DFT results

Nb1 O4 Sc1 (P-4m2, tetragonal) by DFT (PBEsol) => theoretical band gap 1.85 eV; vs experimental value: Nb1 O4 Sc1 (P2/c): optical gap 4.8 eV (from a fit with excitons, not a Tauc plot, at room temperature, by diffuse reflectance, on a powder)
β-H2NiO2, ε_biax = +1.5% in the (0001) plane by rev-vdW-DF2 => volume 7.7 Å³/atom; vs experimental value: unstrained H2NiO2 (P-3m1): volume 7.80 Å³/atom (293 K, diffraction)
Hf1 O3 Pb1 (P4mm, tetragonal) by rSCAN (remark: doubtful: it includes the strain energy of another functional's geometry) => energy relative to the Pm-3m structure -31.49 meV/atom
orthorhombic PbCl2, ε_biax = +1.2% in the (010) plane by rSCAN (remark: doubtful) => mean electron effective mass 0.62 m_e
Sn2SSe (R-3m), on the lattice of Ge2SSe by DFT (PBE) => mean distance to the nearest neighbour 2.753 Å, mean distance from the Sn site to its 6 nearest neighbours 2.775 Å
Mn1 Zn3 (Pm-3m, cubic), cell parameters taken from Ni3Mn by DFT (PBEsol) => net magnetic moment 0.34 μB/atom
Mo1 S2 Te2 Ti1 (P-6m2, hexagonal), ε_biax = +1.5% in the (0001) plane by DFT-LDA => density of states within about 0.2 eV of the Fermi level 0.682 states/eV per atom, energy relative to the unstrained cell 2.971 meV/atom, mean in-plane stress, positive in tension 1.510 GPa
Ge3 O8 Sn5 (P4mm, tetragonal), ordering with P4mm symmetry, 50% of pairs unlike by optB86b-vdW (remark: doubtful: it includes the strain energy of another functional's geometry) => formation energy -1.40 eV/atom
alpha-cristobalite SiO2, ε_biax = +1% in the (100) plane by DFT (PBEsol) (remark: without LO-TO splitting) => highest zone-center phonon frequency 1194 cm-1; vs experimental value: unstrained SiO2 (P41212): highest zone-centre phonon 1196 cm⁻¹ (powder, infrared spectroscopy)
Br6 K1 Rb1 Se1 (P4/nmm, tetragonal) by DFT (PBE) => mean electron effective mass 0.41 m_e
beta-Sn3N4, ε_biax = +2% in the (11-20) plane by DFT-LDA => theoretical smallest direct gap 0.492 eV; vs experimental value: unstrained Sn3N4 (Fd-3m): band gap 1.6 eV (powder, soft X-ray absorption and emission spectroscopy)
1T-TiSe2 (P-3m1), -1.6% biaxial strain in the (0001) plane by rev-vdW-DF2 (remark: without LO-TO splitting) => highest zone-center phonon frequency 307 cm-1